DFT results

crystal	space group	theory	cell volume per atom [Å³/atom]	measured
Li4Cu7S7	P3m1	r²SCAN	15.5	-
Ba2MnIF5	Immm	r²SCAN	20.1	-
Re2B3	P63/mmc	GGA-PBE	9.8	-
Li3B2Cl9	P-1	r2SCAN+rVV10	21.5	-
Rb3ZnP2H	Cm	r²SCAN	33.1	-
SbBrF2	P21/c	r2SCAN+D4	21.2	-
LiRh2Ir	Imm2	GGA-PBE	13.7	-
CsRbHfF6	Cc	r²SCAN	16.7	-
NaInTe2	I-42d	r²SCAN	38.4	NaInTe2 (I4/mcm): volume = 31.53 Å³/atom (diffraction)
Mn6Fe3Ga	I41md	r²SCAN	13.4	-
K2Ba2W3O12	P1	r²SCAN	20.6	-
BiTaO4 (bismuth tantalate)	Pnna	r²SCAN	13.9	volume = 13.72 Å³/atom (diffraction)
LiZnBO3	Cc	r²SCAN	9.5	-
KAgPO4	C2/c	r²SCAN	14.3	-
CsSrTeCl	P4/nmm	r2SCAN+rVV10	38.3	-
Na2MgPdH6	Fm-3m	r²SCAN	10.4	-